| Formula | Space group | Case | Theory | Remark | Result | experimental value |
|---|---|---|---|---|---|---|
| Li2AlIrO4 | P2/m | biaxially strained by +1% in the (100) plane | r2SCAN+SOC | - | mean atomic volume 9.1 Å^3/atom | - |
| CrIr3 | Pm-3m | - | r2SCAN meta-GGA | without LO-TO splitting | ω_max(Γ) 199 cm^-1 | - |
| ThCr2Si2-type SrCo2Si2 | I4/mmm | - | WC | - | N(E) within ~0.2 eV of EF 0.455 states/eV per atom | - |
| Hf2MoIn | P4/mmm | external pressure of 6 GPa | WC | - | mean atomic volume 18.8 Å^3/atom | - |
| Sc2YGaN4 | C2/m | - | r2SCAN meta-GGA | - | electron effective mass 0.36 m₀ | - |
| TiCu2Ga | Fm-3m | constrained to the TiCu2Al lattice | DFT (PBEsol) | - | N(E) within ~0.2 eV of EF 0.414 states/eV per atom; average Fermi velocity 5.007 10⁵ m/s; unscreened plasma energy averaged over polarisation directions 4.712 eV; (ρλ)_avg over directions 11.49 10⁻¹⁶ Ω m² | - |
| TiCo2Pt | P4/mmm | biaxially strained by -1.5% in the (001) plane | WC | - | N(E) within ~0.2 eV of EF 0.863 states/eV per atom; average Fermi velocity 2.426 10⁵ m/s; degree of spin polarisation around EF -72.71 %; largest single-site spin moment (m_max) 1.110 Bohr magnetons | - |
| cadmium metastannate | R3c | - | HSE06 hybrid DFT | - | lattice parameter a 5.515 Å; length of lattice vector c 14.06 Å; theoretical density 7.509 g/cm3; mean NN distance 2.077 Å; mean Sn–neighbor distance (6 nearest neighbors) 2.069 Å | CdSnO3 (perovskite type, Pnma): density = 7.615 g/cm³ (X-ray cell volume) |
| SnZn3TeSe3 | Pm | - | PET-MAD-S 1.6 (machine-learned potential) | - | isotropic shear modulus μ (Hill approximation) 15.81 GPa; E_Hill 42.03 GPa; Poisson's ratio νH in the Hill approximation 0.330; polycrystalline longitudinal elastic wave velocity vl 3.412 km/s; polycrystalline transverse sound velocity 1.720 km/s; Debye temperature derived from elastic moduli 192.9 K | - |
| NiRh2 | I4/mmm | constrained to the IrRh2 lattice | DFT (PBEsol) | - | ħω_p,c 6.355 eV; (ρλ)_avg over directions 4.292 10⁻¹⁶ Ω m²; ρ0λ within the basal plane 4.074 10⁻¹⁶ Ω m²; ρλ product along [001] 4.808 10⁻¹⁶ Ω m² | - |
| Ir5Ni | P4/mmm | +1% biaxial strain in the (110) plane | r2SCAN meta-GGA | - | frequency of the lowest Γ-point optical mode (negative values denote imaginary frequencies) 74.46 cm^-1 | - |
| MnSn2 | I4/mcm | - | WC | - | N(E) within ~0.4 eV of EF 0.698 states/eV per atom; degree of spin polarisation around EF -21.92 %; largest single-site spin moment (m_max) 2.722 Bohr magnetons | ordered moment = 2.33 μB (for Mn) |
| Sn2As2Te5 | P-3m1 | +2% biaxial (0001) strain at constant perpendicular cell length | DFT-LDA | without LO-TO splitting | ω_max(Γ) 173 cm^-1 | - |
| Al6AsP3Sb2 | P1 | - | DFT (PBEsol) | doubtful | low-frequency dielectric constant 11.9 | - |
| EuMn2Bi2 | P-3m1 | - | HSE12s | not the ground state | magnetic moment 3.40 μ_B/atom | - |
| YTaO4 | Cmc21 | - | HSE06 hybrid DFT | without LO-TO splitting | ω_max(Γ) 917 cm^-1 | YTaO4 (C2/c): highest zone-centre phonon = 825 cm⁻¹ (powder, Raman at room temperature) |
| SrMgAg2In2 | P-3m1 | - | HISS | - | K0 46 GPa | - |
| BaHfAs2O8 | C2/m | at 16 GPa | TASK | - | calculated Eg 5.54 eV | - |
| CdZn3SnO6 | R3m | - | SevenNet-0+D3(BJ) (machine-learned potential) | - | mean atomic volume 12.9 Å^3/atom | - |
| BaNiSn3 | I4mm | - | AM05 | - | N(E) within ~0.2 eV of EF 0.367 states/eV per atom | - |
| Fr2Li2Hg2TeSe3 | C2 | - | vdW-DF-cx | - | orientationally averaged effective hole mass (harmonic average) 0.392 m₀ | - |
| AlIn3N2PAs | P1 | -2% uniaxial strain along [001] | DFT (PBEsol) | - | mean atomic volume 18.7 Å^3/atom | - |
| Mg2In2S2Se3 | P-3m1 | - | rVV10 | - | mean atomic volume 25.2 Å^3/atom | - |
| Pd3O4 | Cmmm | - | r2SCAN+rVV10 | - | N(E) within ~0.4 eV of EF 0.455 states/eV per atom | - |